Computed values

1. 10H-SiC [P3m1], -1% uniaxial strain along [0001]: HSE06 calculated lowest direct band-gap energy E_dir 4.156 eV [measured: unstrained SiC (cubic, F-43m): smallest direct gap = 6.0 eV (300 K)]
2. fcc palladium: PBEsol average linear thermal expansion coefficient at 300 K 10.29 10⁻⁶/K, overall Grueneisen parameter (T = 300 K) 2.210 [measured: linear thermal expansion coefficient = 11.8 10⁻⁶/K (296 K, annealed), Grüneisen parameter = 2.18 (fcc)]
3. CaScSe2 [P4/mmm]: rSCAN (remark: doubtful: it includes the strain energy of another functional's geometry) formation energy from the elements -1.98 eV per atom
4. Nb1 Ru1 Ta1 [No. 69]: TM (remark: doubtful: it includes the strain energy of another functional's geometry) formation energy from the elements -0.06 eV per atom
5. ordered Mg0.2Cd0.8Te0.6S0.4 [No. 8]: r2SCAN electron band mass 0.14 m_0
6. Al1 Br1 Cu1 Ga1 S3 [No. 8]: PBEsol+U volume 21.1 Å^3/atom
7. F6 Nb1 Zn1 [No. 149], under 10 GPa: MS1 calculated energy gap 0.00 eV
8. As4 Mg3 Rb2 Si1 [No. 21]: PBEsol formation energy from the elements -0.54 eV per atom
9. ScCo2Sn [Fm-3m]: optB86b-vdW (remark: without LO-TO splitting) highest Γ-point phonon frequency 261 cm⁻¹
10. ordered Hf0.5Ti0.5B2 [No. 191]: PBEsol density of states within about 0.2 eV of the Fermi energy 0.125 states/eV per atom, G_Hill 262.2 GPa, isotropic Young's modulus in the Voigt–Reuss–Hill (VRH) scheme 591.1 GPa, second-order elastic constant C11 648.2 GPa, second-order elastic constant C12 62.24 GPa, second-order elastic constant C13 124.0 GPa
11. Al1 Ge1 K1 [No. 187]: MACE-MPA-0 (machine-learned potential) softest optical mode frequency at q = 0 (negative if unstable) 81.72 cm⁻¹
12. Be2 Sn1 Te5 Zn2 [No. 44]: DSH calculated energy gap 1.11 eV
13. Sb3AsO4F4 [P1]: rVV10 bulk modulus 20 GPa
14. silicon phosphide [No. 164], +2% equibiaxial strain in (0001): PET-OMat-S+D3(BJ) (machine-learned potential) volume 19.4 Å^3/atom [measured: unstrained SiP (Cmc21): volume = 20.64 Å³/atom (293 K, diffraction)]
15. ordered ZnPbSe0.5S1.5 [No. 6]: PBEsol formation energy from the elements -0.59 eV per atom
16. carbon dioxide [No. 96]: PBEsol second-order elastic constant C33 215.3 GPa, second-order elastic constant C44 194.1 GPa, ν_H 0.112, longitudinal wave speed c_L in a polycrystal 9.899 km/s, transverse sound velocity v_t of the polycrystalline aggregate 6.542 km/s, Debye temperature from elastic wave velocities 1086 K [measured: CO2 (Pa-3): Poisson's ratio = 0.26 (80 K), longitudinal speed of sound = 2.9 km/s (80 K, sound velocity measurement by Yamashita and Kato), transverse speed of sound = 1.65 km/s (80 K, sound velocity measurement by Yamashita and Kato), Debye temperature = 151.8 K (calorimetric, low-temperature limit)]
17. Cr1 Fe2 N1 Zn1 [No. 123]: r²SCAN+SOC net magnetization 1.17 μB per atom
18. NiInCu2 [I-4m2]: r2SCAN electron-phonon resistivity at 300 K 6.2 μΩ-cm
19. Au5 Ge1 In1 [No. 123]: r2SCAN volume 18.8 Å^3/atom
20. NaLuO2 [P63/mmc]: optB86b-vdW volume 13.3 Å^3/atom
21. Ge1 Ru5 [No. 10], uniaxial strain ∥ [010]: +2%, transverse dimensions constant: PBEsol (remark: doubtful: it relaxed to a cell whose proportions differ from the given one's by over 8%) density of states within about 0.2 eV of the Fermi energy 1.080 states/eV per atom, strain-induced change in total energy 6.802 meV per atom, uniaxial normal stress (compression negative) 7.865 GPa
22. As1 O4 P1 [No. 63]: PBEsol reciprocal of the direction-averaged inverse hole effective mass 0.713 m_0
23. Ni2 Sc3 Zn1 [No. 123]: rMS-RPBEl calculated energy gap 0.00 eV
24. GaAlNAs [P3m1], at 9 GPa: r2SCAN volume 15.3 Å^3/atom
25. Al1 Pt5 Si1 [No. 123]: MS-PBEl formation energy from the elements -0.75 eV per atom
26. Si6 Ta2 Ti1 [No. 21]: HSE06 calculated energy gap 0.00 eV
27. In2 N5 Sc2 Y1 [No. 166], -0.75% equibiaxial strain in (0001): HSE06 calculated lowest direct band-gap energy E_dir 2.926 eV
28. tetragonal zircon bismuth vanadate, +2.25% equibiaxial strain in (001): PBEsol strain-induced change in total energy 7.637 meV per atom, average of the two in-plane principal stresses (tension taken as positive) 3.583 GPa
29. Mn2AlGe [I4mm], +2% uniaxial strain along [110], other dimensions held: SevenNet-l3i5 (machine-learned potential) strain-induced change in total energy 3.884 meV per atom, uniaxial normal stress (compression negative) 4.295 GPa
30. YMoGe [P4/nmm]: PET-OMat-S (machine-learned potential) volume 20.0 Å^3/atom
31. CaPdGa2Ge [I4mm]: MACE-MPA-0 (machine-learned potential) formation energy from the elements -0.60 eV per atom
32. Ag1 Mg2 Pt1 Sb2 [No. 115]: r²SCAN-L density of states within about 0.4 eV of the Fermi energy 0.261 states/eV per atom, mixing energy relative to MgPtSb and MgAgSb in the F-43m structure -7.831 meV per atom